Simulation summary

SrPmAgTe₃ (space group P2₁/m) by r2SCAN+rVV10 => atomic volume 32.4 Å³/atom
Hf₂Co (space group C2/m) by DFT (r2SCAN) => atomic volume 18.0 Å³/atom
VMnRuZn (space group F4̄3m) by DFT (r2SCAN) => atomic volume 13.3 Å³/atom
promethium oxide (Pm₂O₃) (space group Ia3̄) by DFT (r2SCAN) => atomic volume 16.8 Å³/atom
Cs₂InBr₅ (space group I4mm) by r2SCAN+rVV10 => atomic volume 40.0 Å³/atom
Zr₇Te (space group Fm3̄m) by DFT (r2SCAN) => atomic volume 22.6 Å³/atom
RbPuI₆ (space group C2/m) by r2SCAN+rVV10 => atomic volume 44.8 Å³/atom
Ni2Pd3Au (space group P4/mmm) by DFT (r2SCAN) => atomic volume 14.0 Å³/atom
Fr₂AgCuF₆ (space group I4/mmm) by DFT (r2SCAN) => atomic volume 17.1 Å³/atom
Rb₂AsH (space group Cmcm) by r2SCAN+rVV10 => atomic volume 35.1 Å³/atom
La4P2Te (space group R-3m) by r2SCAN+rVV10 => atomic volume 31.9 Å³/atom
elpasolite Cs₂NaTbBr₆ by r2SCAN+rVV10 => atomic volume 35.4 Å³/atom
C2H7AgN6O (space group P21/c) by r2SCAN+rVV10 => atomic volume 8.8 Å³/atom [measured: volume 9.47 Å³/atom (296 K, diffraction)]
Ba₄BiAsCl₂ (space group P2/m) by r2SCAN+rVV10 => atomic volume 37.9 Å³/atom
PtZn₂ (space group Pnma) by DFT (r2SCAN) => atomic volume 14.2 Å³/atom
La2ScGa2 (space group C2/m) by DFT (r2SCAN) => atomic volume 27.4 Å³/atom
LiPr₄CuO₈ (space group Cmmm) by DFT (r2SCAN) => atomic volume 12.7 Å³/atom
Cu₂NiGaS₄ (space group I4̄2m) by DFT (r2SCAN) => atomic volume 17.9 Å³/atom
Ta₃Nb₃Rh₂ (space group R32) by DFT (r2SCAN) => atomic volume 17.0 Å³/atom
Sc₂Rh₆P (space group Fm3̄m) by DFT (r2SCAN) => atomic volume 15.2 Å³/atom
PbPd(BO₃)₂ (space group R3̄) by DFT (r2SCAN) => atomic volume 11.6 Å³/atom
RuMo₂Se₄ (space group P1̄) by DFT (r2SCAN) => atomic volume 21.8 Å³/atom
Ag₂ScAsSe₄ (space group Imma) by DFT (r2SCAN) => atomic volume 21.7 Å³/atom
Ba₂AgSb (space group Amm2) by r2SCAN+rVV10 => atomic volume 37.1 Å³/atom